Computed values

Calculations on Zr₄GaC₂S in #187 with DFT (LDA) yield a density of states within about 0.2 eV of the Fermi energy of 0.282 states/eV per atom.

Calculations on Cu3Sn in P63/mmc with DFT (LDA) yield a volume of 13.5 Å^3/atom. Measurements on Cu3Sn (Cmcm) find a volume of 14.27 Å³/atom (293 K, diffraction).

Calculations on Lu3SeP2 in Immm with WC yield a minimum optical phonon frequency ω_min at the Γ point (imaginary modes negative) of 79.43 cm⁻¹.

With r2SCAN+D3(BJ), we obtain for SrAgAs in #187 a density of states within about 0.4 eV of the Fermi energy of 0.142 states/eV per atom.

With DFT-HSE06, we obtain for LiYAuTl in #216 (remark: doubtful: it includes the strain energy of another functional's geometry) an E_form of -0.59 eV/atom.

With DFT-r2SCAN, we obtain for ordered Mg₀.₂₅Cd₀.₇₅S₀.₂₅Te₀.₇₅ in #6 an E_form of -0.74 eV/atom.

Calculations on ordered Rb₀.₅K₀.₅NbO₃ in #107 with RPA@r2SCAN yield an E_form of -2.66 eV/atom.

With MS-B86bl, we obtain for ZrTi₂Se₆ in #148 a density of states within about 0.2 eV of the Fermi energy of 0.133 states/eV per atom.

Calculations on TiMoSiGe in #25 with DFT (LDA) yield a calculated VBM–CBM gap of 0.00 eV.

With DFT-r2SCAN, we obtain for Cd₂AgAlTe₄ in #121 a density ρ of 5.485 g cm⁻³, a mean distance to the closest neighbouring atom of 2.707 Å, a lattice parameter a of 6.465 Å, a cell length c of 12.61 Å and an average of the 4 shortest interatomic distances from the Cd site of 2.834 Å.

With PET-OMAD-S (machine-learned potential), we obtain for SrCa₄CdSe₆ in #12 a volume of 25.5 Å^3/atom.

Calculations on SrIrCuZn in R3m (-0.5% uniaxial strain along [1-100]) with DFT-HSE06 yield a minimum optical phonon frequency ω_min at the Γ point (imaginary modes negative) of 65.80 cm⁻¹.

Calculations on MgGa2Se4 in P-42m with revPBE0 yield a calculated min. direct gap of 2.993 eV. In the lab, MgGa2Se4 (defect chalcopyrite-like, tetragonal, I-4) shows a band gap of 2.96 eV (powder, 300 K, UV-Vis-NIR diffuse reflectance).

Calculations on Al2Se5 in I4/m (+1% biaxial strain in the (001) plane) with DFT-HSE06 yield a calculated min. direct gap of 2.549 eV.

With PBEsol+SOC, we obtain for RbAlSi in #194 a calculated min. direct gap of 0.488 eV.

Calculations on ordered Al₀.₇₅Ga₀.₂₅P₀.₂₅As₀.₇₅ in #160 with DFT (LDA) yield a volume of 21.7 Å^3/atom.

Calculations on GaAlSeS in P3m1 with r2SCAN+rVV10 yield a directional harmonic mean hole mass ⟨1/mh*⟩⁻¹ of 0.503 mₑ.

Calculations on ilmenite-type MnNiO₃ ((0001) plane strained biaxially by -3%) with ωB97X yield a magnetization M of 0.20 μB/atom. Experimentally, unstrained MnNiO3 (R-3) has a saturation moment per atom of 0.152 μB (0 K).

With r2SCAN+rVV10, we obtain for Sr₂K₂NiO₂S₂ in #139 an E_form of -1.73 eV/atom.

Calculations on ordered Mg₀.₂Cd₀.₂Hg₀.₆S in #160 with PET-OMat-S (machine-learned potential) yield a volume of 26.0 Å^3/atom.

Calculations on Mo₄PdSi₅ in #123 with PET-MAD-S 1.6 (machine-learned potential) yield a B0 of 193 GPa.

Calculations on gamma-nitrogen (N) (P = 3 GPa) with rVV10 (remark: doubtful: two programs disagree under rVV10) yield a volume of 14.9 Å^3/atom.

With DFT-HSE06, we obtain for titanium orthosilicate (TiSiO₄) in #82 ((001) plane strained biaxially by +1%) a calculated VBM–CBM gap of 5.79 eV.

Calculations on LaPtNiAl in #160 with DFT-PBEsol yield a volume of 19.3 Å^3/atom.